Relaxed structures from a DFT study of O on Te's site in As2Te3 (C2/m)

They can include metastable forms and reference structures, such as a clean host or a free molecule. Learned potentials proposed many of the starting structures, and made any amorphous part.

A periodic cell (As20OTe29, charge +1, atomic moments summing to 0.6 μB), relaxed in r2SCAN+rVV10 with forces of up to 0.13 eV/Å left:
50
Lattice="-0.8559 0 9.9521 7.3066 -10.0542 0.0239 7.3066 10.0542 0.0239" pbc="T T T"
Te 12.803 0.118 0.331
Te 5.455 -5.96 0.4
Te 5.414 1.974 0.383
Te 5.291 -2.013 0.475
Te 5.608 6.033 0.452
As 2.653 -2.137 1.231
As 2.884 2.106 1.326
As 10.278 0.071 1.403
As 10.297 4.019 1.517
As 10.418 -3.929 1.578
Te 7.113 7.775 2.291
Te 7.546 -3.913 2.722
Te 7.425 3.83 2.677
Te 7.361 -7.873 2.794
Te 7.582 -0.007 2.783
Te 3.398 -3.91 3.425
Te 11.046 2.083 3.447
Te 3.678 3.959 3.424
Te 11.067 -1.978 3.501
O 1.021 -1.045 3.69
As 8.14 5.987 4.008
As 8.473 -5.913 4.22
As 8.554 -1.999 4.286
As 8.535 1.994 4.273
As 0.771 0.365 4.638
As 12.915 0.084 5.735
As 5.312 6.071 5.703
As 5.41 -5.95 5.782
As 5.509 -1.956 5.847
As 5.41 1.936 5.789
Te 2.992 -1.962 6.5
Te 2.869 2.036 6.631
Te 10.2 4.128 6.593
Te 10.184 -4.034 6.654
Te 10.211 0.025 6.666
Te 6.354 3.997 7.199
Te 6.459 8.064 7.159
Te 6.373 -7.927 7.285
Te 6.443 -4.023 7.353
Te 6.431 0.031 7.395
As 10.896 2.056 8.482
As 3.659 3.923 8.456
As 3.709 -4.016 8.571
As 11.028 -1.844 8.562
As 3.607 -0.089 8.596
Te 1.047 0.017 9.471
Te 8.436 5.966 9.518
Te 8.48 -5.994 9.682
Te 8.555 -1.995 9.699
Te 8.439 2.033 9.666

A periodic cell (As40OTe59), relaxed in r2SCAN+rVV10:
100
Lattice="-14.6132 0 -0.0479 -6.4507 10.0542 -9.9761 -6.4507 -10.0542 -9.9761" pbc="T T T"
Te -14.842 -0.005 -19.661
As -17.372 -0.002 -18.578
Te -12.718 -2.061 -17.151
Te -12.709 2.056 -17.161
Te -20.012 0.009 -17.099
O -24.469 -0.038 -16.943
Te -16.453 -2.005 -16.625
Te -16.448 2.014 -16.622
As -11.23 -0.009 -15.886
As -11.615 -3.995 -15.612
As -18.901 -2.002 -15.619
As -18.897 2.014 -15.614
As -11.619 3.993 -15.624
As -15.107 -4.018 -14.386
As -22.352 -1.987 -14.366
As -15.108 0.004 -14.409
As -22.358 1.977 -14.368
As -15.125 4.03 -14.391
Te -10.268 -6.019 -13.355
Te -10.201 -1.978 -13.373
Te -10.207 1.971 -13.371
Te -10.277 6.013 -13.36
Te -17.544 -4.024 -13.334
Te -17.536 0.004 -13.338
Te -17.557 4.037 -13.328
Te -14.017 -6.029 -12.88
Te -21.337 -4.019 -12.928
Te -14.005 -2.001 -12.899
Te -14.011 2.013 -12.907
Te -21.344 4.01 -12.932
Te -14.024 6.035 -12.881
Te -21.29 -0.003 -12.803
As -9.343 -8.038 -11.417
As -16.588 -6.05 -11.418
As -9.339 -4.015 -11.416
As -16.605 -2.015 -11.424
As -9.322 -0.003 -11.41
As -16.608 2.025 -11.423
As -9.348 4.003 -11.421
As -16.597 6.063 -11.406
As -9.35 8.02 -11.426
Te -11.874 -8.038 -10.331
Te -19.14 -6.09 -10.302
Te -11.865 -4.009 -10.33
Te -19.138 -2.046 -10.333
Te -11.86 -0.004 -10.325
Te -19.14 2.052 -10.33
Te -11.87 4.006 -10.33
Te -19.145 6.1 -10.29
Te -11.881 8.037 -10.333
Te -15.674 -8.069 -9.679
Te -8.359 -6.015 -9.699
Te -15.627 -4.03 -9.679
Te -8.349 -2.016 -9.67
Te -15.648 0.007 -9.688
Te -8.353 2.02 -9.672
Te -15.631 4.048 -9.675
Te -8.365 6.014 -9.705
Te -15.683 8.091 -9.665
As -18.286 -8.069 -8.659
As -10.896 -6.024 -8.602
As -18.139 -4.035 -8.562
As -10.881 -2.002 -8.595
As -18.192 0.011 -8.637
As -10.885 2.008 -8.594
As -18.142 4.058 -8.558
As -10.9 6.027 -8.604
As -18.289 8.102 -8.627
Te -13.509 -6.028 -7.148
Te -6.183 -4.014 -7.134
Te -13.503 -2.005 -7.14
Te -6.195 0.005 -7.126
Te -13.503 2.014 -7.136
Te -6.182 4.018 -7.122
Te -13.512 6.036 -7.148
Te -17.302 -6.109 -6.654
Te -9.975 -4.024 -6.65
Te -17.277 -2.011 -6.666
Te -17.276 2.014 -6.666
Te -9.976 4.032 -6.654
Te -17.302 6.113 -6.651
Te -9.971 0.003 -6.645
As -12.42 -4.014 -5.631
As -5.12 -2.009 -5.609
As -12.417 0.003 -5.622
As -5.116 2.013 -5.605
As -12.419 4.024 -5.63
As -16.021 -4.039 -4.493
As -16.01 4.023 -4.483
As -8.655 -2.008 -4.421
As -15.956 -0.006 -4.432
As -8.648 2.01 -4.422
Te -11.096 -2.015 -3.4
Te -3.794 -0.002 -3.383
Te -11.09 2.025 -3.403
Te -14.899 -2.045 -2.952
Te -14.891 2.031 -2.951
Te -7.575 0.001 -2.9
As -10.169 0.004 -1.439
Te -12.762 0.004 -0.439

A periodic cell (As40OTe59, charge +2), relaxed in r2SCAN+rVV10:
100
Lattice="-14.6132 0 -0.0479 -6.4507 10.0542 -9.9761 -6.4507 -10.0542 -9.9761" pbc="T T T"
Te -14.805 0.077 -19.675
As -17.348 0.063 -18.598
Te -13.036 -2.33 -17.631
Te -19.98 0.022 -17.123
Te -12.749 2.181 -17.06
Te -16.392 2.018 -16.615
Te -16.452 -1.967 -16.546
O -11.907 -1.045 -16.226
As -11.9 -4.082 -15.899
As -18.933 -1.989 -15.608
As -18.859 2.001 -15.626
As -11.494 4.128 -15.504
As -12.293 0.322 -15.269
As -15.145 -4.017 -14.44
As -22.29 1.928 -14.379
As -22.302 -1.997 -14.34
As -14.951 0.054 -14.254
As -15.031 4.021 -14.343
Te -10.284 -5.983 -13.365
Te -10.152 -1.97 -13.352
Te -10.221 6.008 -13.373
Te -17.55 -4.025 -13.319
Te -17.516 0.012 -13.326
Te -10.16 1.97 -13.32
Te -17.488 4.03 -13.323
Te -21.277 3.942 -12.979
Te -14.037 -6.025 -12.906
Te -21.318 -4.055 -12.922
Te -13.947 6.031 -12.861
Te -13.976 -2.03 -12.847
Te -21.234 -0.04 -12.796
Te -13.959 2.074 -12.731
As -9.337 -7.958 -11.477
As -16.537 -6.007 -11.466
As -16.523 5.989 -11.454
As -9.317 -4.003 -11.421
As -16.572 -2.005 -11.428
As -9.287 -0.132 -11.375
As -16.616 1.98 -11.396
As -9.368 3.843 -11.448
As -9.252 8.116 -11.365
Te -19.1 5.972 -10.46
Te -11.86 -8.024 -10.336
Te -19.11 -6.09 -10.297
Te -11.841 -4.019 -10.315
Te -19.114 -2.067 -10.326
Te -11.817 -0.033 -10.299
Te -19.138 1.983 -10.343
Te -11.799 4.015 -10.281
Te -11.799 8.042 -10.287
Te -15.653 -8.071 -9.717
Te -8.326 -6.02 -9.715
Te -15.589 -4.032 -9.701
Te -8.31 -2.06 -9.656
Te -15.626 -0.008 -9.675
Te -8.327 1.983 -9.678
Te -15.749 8.063 -9.654
Te -15.613 4.014 -9.648
Te -8.22 6.053 -9.571
As -18.348 7.968 -8.849
As -18.173 -8.042 -8.736
As -10.847 -6.031 -8.592
As -18.093 -4.024 -8.567
As -10.861 -2.063 -8.554
As -18.174 -0.028 -8.627
As -10.841 1.967 -8.578
As -18.11 3.99 -8.576
As -10.782 6.098 -8.494
Te -6.255 3.828 -7.25
Te -13.468 -6.047 -7.161
Te -13.486 6.039 -7.152
Te -6.118 -3.996 -7.07
Te -13.435 -2.018 -7.13
Te -6.156 -0.055 -7.101
Te -13.451 2.006 -7.112
Te -17.232 -6.108 -6.654
Te -9.931 -4.057 -6.65
Te -17.196 -2.022 -6.679
Te -17.266 2.001 -6.663
Te -17.497 6.104 -6.691
Te -9.91 -0.021 -6.629
Te -9.936 4.029 -6.587
As -12.385 -4.045 -5.636
As -5.018 -2.023 -5.562
As -12.348 0.004 -5.589
As -5.12 1.965 -5.618
As -12.409 4.035 -5.615
As -15.963 -4.069 -4.497
As -8.636 1.992 -4.46
As -16.028 4.047 -4.514
As -8.577 -2.018 -4.434
As -15.903 -0.015 -4.433
Te -11.025 -2.044 -3.418
Te -3.733 -0.028 -3.36
Te -11.067 2.007 -3.42
Te -14.831 -2.055 -2.957
Te -14.896 2.079 -2.983
Te -7.538 -0.014 -2.914
As -10.161 -0.019 -1.523
Te -12.743 0.016 -0.559

A periodic cell (As40OTe59, charge -2), relaxed in r2SCAN+rVV10:
100
Lattice="-14.6132 0 -0.0479 -6.4507 10.0542 -9.9761 -6.4507 -10.0542 -9.9761" pbc="T T T"
Te -14.786 0 -19.652
As -17.285 0 -18.567
Te -12.701 -2.086 -17.183
Te -12.706 2.095 -17.189
Te -19.952 0 -17.103
O -24.519 0.005 -16.844
Te -16.416 -2.023 -16.615
Te -16.418 2.023 -16.617
As -11.324 0.007 -15.852
As -11.59 -4 -15.63
As -18.862 -2.027 -15.61
As -18.865 2.03 -15.612
As -11.597 4.008 -15.636
As -22.491 -1.281 -14.705
As -22.499 1.24 -14.731
As -15.077 -4.031 -14.381
As -15.083 -0.004 -14.444
As -15.09 4.026 -14.388
Te -10.144 -6.01 -13.374
Te -10.129 -1.906 -13.425
Te -17.502 0 -13.357
Te -10.118 1.907 -13.432
Te -10.138 6.007 -13.377
Te -17.52 -4.055 -13.328
Te -17.529 4.056 -13.326
Te -13.976 -6.038 -12.886
Te -21.217 -4.148 -12.894
Te -13.977 -2.011 -12.919
Te -13.981 2.013 -12.924
Te -21.218 4.14 -12.903
Te -13.984 6.027 -12.886
Te -21.181 0.005 -12.81
As -9.072 -3.992 -11.54
As -9.066 3.99 -11.544
As -9.3 -8.023 -11.429
As -16.549 -6.073 -11.414
As -16.594 -2.026 -11.431
As -9.284 0.004 -11.442
As -16.591 2.024 -11.428
As -16.55 6.073 -11.413
As -9.3 8.011 -11.436
Te -11.824 -8.039 -10.352
Te -11.792 -3.992 -10.381
Te -11.79 0.006 -10.374
Te -11.793 3.992 -10.379
Te -11.823 8.029 -10.354
Te -19.105 -6.124 -10.295
Te -19.117 -2.059 -10.343
Te -19.116 2.057 -10.343
Te -19.108 6.124 -10.291
Te -15.631 -8.076 -9.659
Te -8.325 -6.007 -9.706
Te -15.597 -4.03 -9.67
Te -8.267 -2.019 -9.695
Te -15.625 0.002 -9.701
Te -8.265 2.022 -9.693
Te -15.596 4.04 -9.673
Te -8.321 6.008 -9.708
Te -15.632 8.079 -9.658
As -10.861 -5.971 -8.668
As -10.812 -2.05 -8.675
As -10.809 2.058 -8.669
As -10.86 5.973 -8.67
As -18.241 -8.044 -8.611
As -18.098 -4.063 -8.559
As -18.164 0.002 -8.636
As -18.098 4.066 -8.558
As -18.243 8.05 -8.61
Te -13.491 -6.028 -7.156
Te -13.453 -1.984 -7.168
Te -13.448 1.993 -7.168
Te -13.487 6.029 -7.153
Te -6.165 -4.008 -7.136
Te -6.166 0.004 -7.135
Te -6.159 4.016 -7.126
Te -9.947 -4.027 -6.677
Te -17.257 -2.011 -6.703
Te -17.254 2.01 -6.705
Te -9.94 4.03 -6.674
Te -17.282 -6.092 -6.647
Te -9.879 0 -6.617
Te -17.277 6.094 -6.65
As -12.395 -4.007 -5.667
As -12.339 0.002 -5.65
As -12.391 4.012 -5.666
As -5.074 -2.008 -5.623
As -5.067 2.014 -5.616
As -8.631 1.985 -4.452
As -15.806 -4.014 -4.411
As -8.629 -1.996 -4.449
As -15.879 -0.002 -4.417
As -15.811 4.014 -4.406
Te -11.054 -2.017 -3.398
Te -3.743 -0.001 -3.395
Te -11.053 2.017 -3.395
Te -14.821 -1.972 -2.925
Te -7.527 -0.005 -2.936
Te -14.822 1.968 -2.925
As -10.142 -0.001 -1.418
Te -12.706 0 -0.403

A periodic cell (As40OTe59), relaxed in r2SCAN+rVV10:
100
Lattice="-14.6132 0 -0.0479 -6.4507 10.0542 -9.9761 -6.4507 -10.0542 -9.9761" pbc="T T T"
Te -14.847 0.005 -19.666
As -17.384 -0.005 -18.582
Te -12.684 -2.01 -17.152
Te -12.75 2.078 -17.153
Te -20.017 -0.008 -17.104
O -24.475 0.208 -17.004
Te -16.452 -2.015 -16.637
Te -16.461 2.001 -16.628
As -11.232 0.072 -15.919
As -11.588 -3.959 -15.627
As -18.89 -2.005 -15.623
As -18.907 2.012 -15.637
As -11.631 4.027 -15.625
As -15.097 -4.051 -14.357
As -22.344 -1.997 -14.361
As -15.115 -0.022 -14.391
As -22.372 1.972 -14.363
As -15.139 3.998 -14.4
Te -10.258 -6.01 -13.355
Te -10.19 -1.956 -13.372
Te -17.534 -4.048 -13.321
Te -17.543 -0.007 -13.331
Te -10.208 1.97 -13.348
Te -17.556 4.028 -13.325
Te -10.28 6.019 -13.34
Te -14.005 -6.049 -12.858
Te -21.327 -4.024 -12.915
Te -14.005 -2.022 -12.89
Te -14.023 1.993 -12.905
Te -21.358 4.008 -12.934
Te -14.041 6.01 -12.893
Te -21.299 0 -12.803
As -9.355 -8.043 -11.421
As -16.617 -6.101 -11.375
As -9.347 -4.011 -11.42
As -16.613 -2.054 -11.423
As -9.313 -0.005 -11.398
As -16.603 1.992 -11.422
As -9.342 3.993 -11.415
As -16.58 6.028 -11.433
As -9.343 8.017 -11.412
Te -11.888 -8.042 -10.332
Te -19.16 -6.112 -10.287
Te -11.874 -4.006 -10.333
Te -19.145 -2.055 -10.327
Te -11.856 0.005 -10.329
Te -19.142 2.051 -10.326
Te -11.872 4.01 -10.325
Te -19.139 6.088 -10.295
Te -11.882 8.031 -10.332
Te -8.383 -6.01 -9.717
Te -15.65 -4.055 -9.672
Te -8.357 -2.014 -9.671
Te -15.651 -0.006 -9.691
Te -8.349 2.028 -9.667
Te -15.629 4.031 -9.696
Te -8.358 6.017 -9.709
Te -15.672 8.06 -9.699
Te -15.704 -8.114 -9.637
As -18.27 8.049 -8.692
As -18.304 -8.16 -8.557
As -10.915 -6.015 -8.608
As -18.176 -4.064 -8.583
As -10.893 -1.987 -8.598
As -18.197 0.005 -8.64
As -10.89 2.02 -8.6
As -18.138 4.043 -8.563
As -10.899 6.035 -8.602
Te -13.524 -6.023 -7.156
Te -13.502 2.016 -7.153
Te -13.497 6.031 -7.154
Te -6.195 -3.995 -7.133
Te -13.507 -1.998 -7.144
Te -6.195 0.021 -7.134
Te -6.168 4.047 -7.134
Te -17.325 -6.104 -6.654
Te -9.99 -4.03 -6.66
Te -17.292 -2.014 -6.672
Te -9.974 -0.002 -6.658
Te -17.28 2.016 -6.677
Te -9.979 4.024 -6.666
Te -17.289 6.106 -6.678
As -12.425 -4.009 -5.645
As -5.126 -1.987 -5.619
As -12.415 0.009 -5.642
As -5.117 2.037 -5.619
As -12.417 4.019 -5.647
As -16.038 -4.042 -4.492
As -15.998 4.016 -4.465
As -8.664 -2.017 -4.42
As -15.968 -0.009 -4.429
As -8.649 2.007 -4.39
Te -11.095 -2.023 -3.401
Te -3.797 0.001 -3.372
Te -11.091 2.011 -3.382
Te -14.914 -2.047 -2.956
Te -7.585 -0.013 -2.89
Te -14.901 2.027 -2.933
As -10.17 -0.017 -1.436
Te -12.761 -0.018 -0.427

A periodic cell (As40OTe59), relaxed in r2SCAN+rVV10:
100
Lattice="-14.6132 0 -0.0479 -6.4507 10.0542 -9.9761 -6.4507 -10.0542 -9.9761" pbc="T T T"
Te -14.832 0 -19.653
As -17.376 0.004 -18.583
Te -12.693 -2.051 -17.152
Te -12.701 2.076 -17.155
Te -20.001 0.012 -17.097
O -24.449 0.03 -16.871
Te -16.446 -2.018 -16.637
Te -16.437 2.015 -16.628
As -11.228 0.019 -15.851
As -11.606 -3.993 -15.628
As -18.886 -1.995 -15.62
As -18.88 2.025 -15.619
As -11.616 4.021 -15.625
As -15.13 -4.044 -14.395
As -22.38 -2.001 -14.393
As -15.126 -0.012 -14.421
As -22.39 1.977 -14.393
As -15.155 4.014 -14.411
Te -10.274 -6.038 -13.351
Te -10.218 -1.98 -13.385
Te -10.226 1.983 -13.378
Te -17.556 -4.044 -13.333
Te -17.551 0.004 -13.35
Te -17.57 4.049 -13.331
Te -10.275 6.036 -13.345
Te -21.353 -4.027 -12.951
Te -14.028 -6.049 -12.891
Te -14.025 -2.023 -12.919
Te -14.037 2.002 -12.92
Te -21.371 4.005 -12.949
Te -14.041 6.022 -12.904
Te -21.321 -0.003 -12.835
As -9.342 -8.053 -11.414
As -16.588 -6.088 -11.414
As -9.353 -4.033 -11.429
As -16.62 -2.044 -11.441
As -9.333 -0.01 -11.434
As -16.618 2.008 -11.435
As -9.356 4.009 -11.425
As -16.585 6.055 -11.413
As -9.336 8.023 -11.415
Te -19.155 -2.05 -10.353
Te -11.878 -8.046 -10.33
Te -19.143 -6.112 -10.294
Te -11.881 -4.015 -10.338
Te -11.874 0.003 -10.342
Te -19.158 2.056 -10.345
Te -11.886 4.023 -10.34
Te -19.136 6.12 -10.275
Te -11.874 8.046 -10.328
Te -15.67 -8.079 -9.674
Te -8.372 -6.008 -9.713
Te -15.636 -4.034 -9.694
Te -8.367 -2.009 -9.696
Te -15.667 0 -9.711
Te -8.362 2.014 -9.695
Te -15.632 4.033 -9.697
Te -8.361 6.004 -9.714
Te -15.661 8.075 -9.683
As -18.211 0.012 -8.659
As -18.277 -8.069 -8.627
As -10.911 -6.009 -8.606
As -18.15 -4.019 -8.576
As -10.899 -1.99 -8.614
As -10.895 2.021 -8.62
As -18.139 4.046 -8.57
As -10.9 6.029 -8.609
As -18.266 8.088 -8.637
Te -13.508 2.017 -7.156
Te -13.5 6.04 -7.156
Te -13.512 -6.016 -7.146
Te -6.187 -3.996 -7.137
Te -13.508 -1.995 -7.147
Te -6.21 0.012 -7.149
Te -6.182 4.019 -7.142
Te -17.309 -6.081 -6.667
Te -9.98 -4.018 -6.668
Te -17.293 -2.002 -6.69
Te -9.983 0.001 -6.676
Te -17.291 2 -6.685
Te -9.99 4.017 -6.672
Te -17.294 6.083 -6.662
As -12.411 -3.998 -5.639
As -5.129 -1.986 -5.632
As -12.419 0.013 -5.645
As -5.131 2.019 -5.631
As -12.427 4.022 -5.649
As -16.031 -4.029 -4.491
As -16.024 4 -4.486
As -8.666 -2.015 -4.427
As -15.948 -0.011 -4.418
As -8.661 1.991 -4.419
Te -11.097 -2.01 -3.397
Te -3.782 -0.003 -3.374
Te -11.093 2.012 -3.39
Te -14.895 -2.05 -2.945
Te -7.58 -0.01 -2.908
Te -14.898 2.026 -2.939
As -10.16 -0.01 -1.431
Te -12.745 -0.001 -0.413

A periodic cell (As20OTe29, charge +2), relaxed in r2SCAN+rVV10 with forces of up to 0.34 eV/Å left:
50
Lattice="-0.8559 0 9.9521 7.3066 -10.0542 0.0239 7.3066 10.0542 0.0239" pbc="T T T"
Te 5.358 -6.018 0.248
Te 12.624 -0.036 0.267
Te 5.346 6.029 0.31
Te 5.378 -2.047 0.411
Te 5.494 2.057 0.447
As 2.802 -2.084 1.254
As 2.963 1.976 1.323
As 10.066 -0.109 1.432
As 10.035 -4.205 1.637
As 10.162 4.053 1.567
Te 7.279 -8.159 2.658
Te 7.306 7.95 2.671
Te 7.481 -3.976 2.788
Te 7.548 -0.018 2.832
Te 7.548 4.067 2.786
Te 3.691 -3.849 3.361
Te 11.087 -2.078 3.399
Te 10.965 2.066 3.402
Te 3.579 3.861 3.42
As 8.395 -6.31 4.312
As 8.582 -1.995 4.311
As 8.509 1.978 4.332
As 8.479 6.063 4.264
As 0.161 -0.076 4.367
O 5.348 1.69 4.455
As 5.044 -5.882 5.437
As 12.361 -0.241 5.435
As 5.672 -1.997 5.747
As 5.19 5.928 5.658
As 5.008 1.77 6.087
Te 3.145 -1.741 6.341
Te 10.036 -4.18 6.618
Te 9.514 -0.027 6.614
Te 1.458 2 6.604
Te 9.946 4.166 6.552
Te 6.019 -8.053 6.936
Te 6.179 8.012 7.004
Te 6.283 -4.18 7.162
Te 6.328 4.016 7.193
Te 6.704 -0.074 7.407
As 3.57 -4.094 8.407
As 10.724 -2.111 8.553
As 3.775 4.078 8.643
As 3.717 -0.184 8.652
As 10.742 1.981 8.738
Te 1.206 -0.01 9.361
Te 8.336 6.082 9.582
Te 8.447 -6.159 9.705
Te 8.287 -2.123 9.737
Te 8.281 2.074 9.778

A periodic cell (As20OTe29, charge -2), relaxed in r2SCAN+rVV10 with forces of up to 0.14 eV/Å left:
50
Lattice="-0.8559 0 9.9521 7.3066 -10.0542 0.0239 7.3066 10.0542 0.0239" pbc="T T T"
Te 12.844 0.012 0.248
Te 5.449 -5.901 0.348
Te 5.436 -1.884 0.388
Te 5.432 1.918 0.387
Te 5.457 5.924 0.357
As 10.224 -4.135 1.311
As 10.219 4.159 1.31
As 10.397 0.009 1.427
As 2.924 -1.532 1.573
As 2.923 1.576 1.564
O 3.301 0.022 2.519
Te 7.384 -8.028 2.675
Te 7.39 8.051 2.684
Te 7.594 -3.981 2.859
Te 7.723 0.009 2.886
Te 7.599 4.005 2.868
Te 3.728 -3.844 3.42
Te 11.242 -2.03 3.415
Te 11.243 2.048 3.414
Te 3.723 3.863 3.419
As 8.542 -6.096 4.204
As 8.553 6.12 4.216
As 8.781 -2.012 4.332
As 8.787 2.029 4.337
As 0.268 0.014 4.356
As 12.448 0.016 5.335
As 5.18 -5.933 5.65
As 5.19 -1.989 5.691
As 5.192 2.006 5.684
As 5.192 5.963 5.653
Te 10.065 -4.07 6.618
Te 2.738 -1.962 6.609
Te 2.743 1.989 6.61
Te 10.05 4.094 6.616
Te 9.777 0.006 6.865
Te 6.185 -8.038 6.961
Te 6.193 8.063 6.966
Te 6.288 -3.946 7.174
Te 6.152 0.01 7.238
Te 6.29 3.963 7.17
As 10.925 -1.954 8.424
As 10.911 1.976 8.413
As 3.588 0.016 8.453
As 3.642 -3.864 8.686
As 3.644 3.904 8.678
Te 0.986 0.013 9.483
Te 8.383 -6.085 9.675
Te 8.488 -2.031 9.728
Te 8.48 2.052 9.731
Te 8.381 6.116 9.687

A periodic cell (As20OTe29, charge -2), relaxed in r2SCAN+rVV10 with forces of up to 0.23 eV/Å left:
50
Lattice="-0.8559 0 9.9521 7.3066 -10.0542 0.0239 7.3066 10.0542 0.0239" pbc="T T T"
Te 5.447 -2.026 0.2
Te 5.412 -5.989 0.251
Te 12.752 -0.038 0.418
Te 5.288 1.938 0.535
Te 5.304 6.003 0.489
As 2.865 -2.179 1.222
As 10.202 3.96 1.311
As 10.029 -4.114 1.407
As 10.205 -0.053 1.435
As 2.523 1.701 1.866
Te 7.372 -3.928 2.699
Te 7.49 0.015 2.673
Te 7.276 -8.025 2.83
Te 7.523 4.109 2.771
Te 7.861 8.297 3.035
Te 3.809 -4.069 3.298
Te 10.917 -2.018 3.396
Te 10.948 2.004 3.37
Te 3.426 4.001 3.473
O 4.056 -0.615 3.889
As 2.397 0.098 4.017
As 8.207 -5.992 4.208
As 8.456 -1.972 4.203
As 8.473 2.055 4.163
As 8.717 6.1 4.338
As 4.801 -1.729 5.179
As 5.339 -6.063 5.721
As 12.601 -0.067 5.807
As 5.193 2.175 5.775
As 5.375 6.003 5.884
Te 2.56 -1.958 6.543
Te 10.19 -4.045 6.629
Te 10.133 -0.032 6.645
Te 10.141 3.958 6.555
Te 2.702 2.103 6.661
Te 6.12 0.028 6.943
Te 6.232 -4.015 7.114
Te 6.309 -8.106 7.225
Te 6.362 4.022 7.38
Te 6.286 8.031 7.371
As 3.71 -4.015 8.321
As 10.853 -2.111 8.607
As 10.974 1.946 8.597
As 3.571 0.11 8.673
As 3.494 3.895 8.803
Te 8.321 -2.001 9.61
Te 8.415 1.965 9.584
Te 8.333 6.002 9.564
Te 8.269 -6.08 9.676
Te 0.993 -0.018 9.692
